{"formula": "trigonal BiAlCl6", "sg": "P-31c, trigonal", "xc": "an optimally tuned hybrid with spin-orbit coupling", "calculated E_gap [eV]": 4.98}
{"formula": "xenotime-type lutetium phosphate", "xc": "HSE06 hybrid DFT", "calculated E_gap [eV]": 8.10, "experimental value": "optical gap 8.6 eV (host exciton creation energy)"}
{"formula": "rhombohedral NaBiTe2", "sg": "R-3m, rhombohedral", "xc": "HSE06 hybrid DFT", "calculated E_gap [eV]": 1.60}
{"formula": "monoclinic cobalt diarsenide", "xc": "HSE06 hybrid DFT", "calculated E_gap [eV]": 0.27, "experimental value": "band gap 0.35 eV (thermal gap, approximate)"}
{"formula": "tetragonal Cu2ZrSI4", "sg": "I4/m, tetragonal", "xc": "HSE06 hybrid DFT", "calculated E_gap [eV]": 1.36}
{"formula": "MgAgAs-type ErAuSn", "xc": "HSE06 hybrid DFT", "remark": "4f levels left out", "calculated E_gap [eV]": 0.19}
{"formula": "orthorhombic Li2PO2N", "sg": "Cmc21, orthorhombic", "xc": "G0W0 with spin-orbit coupling", "calculated E_gap [eV]": 9.01}
{"formula": "tetragonal LiBiPt2O4", "sg": "P4/nmm, tetragonal", "xc": "HSE06 hybrid DFT", "calculated E_gap [eV]": 1.25}